First-principles data

| compound | space group | system | functional | remark | result | measured |
|---|---|---|---|---|---|---|
| ordered Ge<sub>0.25</sub>Si<sub>0.75</sub>C | P-4m2 | - | LDA+SOC | - | computed minimum direct energy gap 1.443 eV | - |
| Mg<sub>2</sub>SiO<sub>4</sub> (dimagnesium silicate) | Cmc2<sub>1</sub> | (001) biaxial strain, ε = +1.2% | MS0 | - | cell volume per atom 8.8 Å3/atom | unstrained Mg2SiO4 (Pnma): volume = 10.37 Å³/atom (295 K, diffraction) |
| MgBeZn2Te4 | R3m | -0.8% biaxial strain in the (10-10) plane | r²SCAN | without LO-TO splitting | ω<sub>max</sub>(Γ) 472 1/cm | - |
| Ge<sub>2</sub>Sn<sub>4</sub>SiC | Amm2 | uniaxial [100] strain of +1.6% | LDA | - | DOS within ~0.2 eV of E<sub>F</sub> 0.164 states/eV per atom; strain energy 1.753 meV per atom; uniaxial tensile stress (negative in compression) 1.439 GPa | - |
| SrCa<sub>2</sub>Ga<sub>3</sub> | P4/mmm | - | WC | doubtful | DOS within ~0.2 eV of E<sub>F</sub> 0.566 states/eV per atom | - |
| ordered KVBr<sub>2.5</sub>Cl<sub>0.5</sub> | Amm2 | - | r2SCAN+rVV10 | not the ground state | maximum local spin moment 2.602 Bohr magnetons | - |
| BeCdO2 | P-4m2 | - | N12 | - | computed E<sub>g</sub> 1.15 eV | - |
| BiGaO3 | R-3 | - | SG4 | - | computed minimum direct energy gap 3.103 eV | - |
| SrLaAsS | R3m | shear strain of +5.4% between the [11-20] and [0001] directions | PBEsol | doubtful | static dielectric constant κ 24.2 | - |
| GeNb<sub>3</sub>C<sub>3</sub>Sn | Pmm2 | +1.5% biaxial strain parallel to (001), zero out-of-plane strain | rVV10 | - | DOS within ~0.2 eV of E<sub>F</sub> 0.505 states/eV per atom; strain energy 5.881 meV per atom; mean in-plane stress σ<sub>∥</sub> (positive = tensile) 3.492 GPa | - |
| HfZr<sub>2</sub>S<sub>2</sub>Se<sub>4</sub> | P3m1 | - | LDA | doubtful: the gap is so narrow that the bands may be inverted | harmonic mean of the directional hole effective masses 0.243 m_e | - |
| TaNb<sub>5</sub>C<sub>3</sub> | Cm | - | mBEEF | - | E<sub>f</sub> -0.55 eV/atom | - |
| SrTiO3 | R3c | - | HSE06 | - | computed minimum direct energy gap 3.575 eV | SrTiO3 (cubic perovskite, Pm-3m): smallest direct gap = 3.77 eV (single crystal, 300 K, spectroscopic ellipsometry) |
| AgInTe<sub>2</sub> (silver indium ditelluride) | I-42m | (110) biaxial strain, ε = +0.5% | evGW0@r2SCAN | - | computed minimum direct energy gap 1.946 eV | unstrained AgInTe2 (I-42d): smallest direct gap = 1.12 eV (300 K, absorption) |
| Li<sub>2</sub>Al | C2/m | - | PBEsol | - | DOS within ~0.2 eV of E<sub>F</sub> 0.307 states/eV per atom | - |
| LaZrNi4Ga2 | P-6m2 | - | PBEsol | - | lowest zone-centre optic mode frequency (negative when imaginary) 43.78 1/cm; phonon-induced electrical resistivity parallel to the basal plane at room temperature 26.15 μΩ cm; phonon-limited electrical resistivity ρ<sub>c</sub> at room temperature 107.8 μΩ cm; dimensionless electron–phonon coupling λ<sub>el</sub>-ph 0.520; mean free path of electrons at room temperature 4.593 nm | - |
| MgCd<sub>2</sub>ZnSO<sub>3</sub> | Pm | uniaxial [010] strain of +1.6% | SevenNet-0 (machine-learned potential) | without LO-TO splitting | ω<sub>max</sub>(Γ) 485 1/cm | - |
| FeRh<sub>3</sub>Al<sub>2</sub> | P4/mmm | uniaxial [100] strain of -1.5% | PBEsol | - | cell volume per atom 13.0 Å3/atom | - |
| TaNi<sub>4</sub>Cu | F-43m | - | PBEsol | - | E<sub>f</sub> -0.23 eV/atom | - |
| CaPbCdO<sub>2</sub>Br<sub>2</sub> | Cm | - | HSE06 | - | mean distance between the calcium site and the 3 closest atoms 2.289 Å | - |
| TiAg<sub>2</sub> | Cmmm | - | PBEsol | - | net spin moment 0.49 Bohr magnetons per atom | - |
| Mo<sub>4</sub>Cu<sub>3</sub>Pt | Cmm2 | - | r²SCAN | - | density 11.38 g cm⁻³; ⟨d<sub>NN</sub>⟩ 2.614 Å; unit-cell parameter a 5.283 Å; b 8.790 Å; c 4.834 Å; mean distance between the copper site and the 12 closest atoms 2.704 Å | - |
| ScGaN2 | P1 | - | PBEsol | - | mean electronic dielectric constant ε<sub>∞</sub> 6.553; long-wavelength refractive index n<sub>∞</sub> averaged over polarisation directions 2.560 | - |
| Y2C3N6 | C2/m | -4.5% biaxial strain in the (001) plane | r²SCAN | - | lowest zone-centre optic mode frequency (negative when imaginary) 120.4 1/cm | - |